compound  space group  theory  atomic volume [Å³/atom]  lab value
Tm5Re2O12 (thulium rhenium oxide)  C2/m, No. 12  r2SCAN  12.5  volume = 13.16 Å³/atom (293 K, diffraction)
YHfGa6 intermetallic  P4/mmm, No. 123  r2SCAN  17.9  -
Ga5As3S3  Pmm2, No. 25  r2SCAN  22.9  -
Ti8Ga4CN3  P-3m1, No. 164  r2SCAN  13.1  -
Hf3FeZn intermetallic  Fmmm, No. 69  r2SCAN  18.4  -
Sc4CoAl  F-43m  r2SCAN  19.9  -
Ca2Pd2Cu4P5  I4/mmm  r2SCAN  15.5  -
Ba8PN2  C2/m  r2SCAN+rVV10  52.2  -
RhSbO4  P21/c, No. 14  r2SCAN  11.2  -
ScRu2SiC  Cmcm  r2SCAN  14.1  -
Y3Rh9Si2Sb3  P-62m  r2SCAN  17.0  -
YMnRhGe2 (yttrium manganese rhodium germanide)  I-4m2, No. 119  r2SCAN  17.5  -
Cr3O(PO4)3  P21/m, No. 11  r2SCAN+U  12.2  -
Zr4SnC2As  P-6m2, No. 187  r2SCAN  17.3  -
RbMnCl2F  P4/mmm, No. 123  r2SCAN+U  22.4  -
K3AcAs2S8  C2/c, No. 15  r2SCAN+rVV10  28.3  -
RbTmTe4 (rubidium thulium telluride)  P4/nbm, No. 125  r2SCAN+rVV10  34.4  -
In5P3S3  Pmm2, No. 25  r2SCAN+rVV10  26.2  -
Au4In3 intermetallic  I4/mmm, No. 139  r2SCAN  20.3  -
Sc6Ag5Au intermetallic  Cmmm, No. 65  r2SCAN  19.8  -
WCoRuIr intermetallic  Pmmm, No. 47  r2SCAN  13.4  -
BaSr2SnN  P4/mmm  r2SCAN+rVV10  29.7  -
SrCa2LaPt intermetallic  P4/mmm, No. 123  r2SCAN  38.3  -
Rb3AsBr6  P21/c, No. 14  r2SCAN+rVV10  36.1  -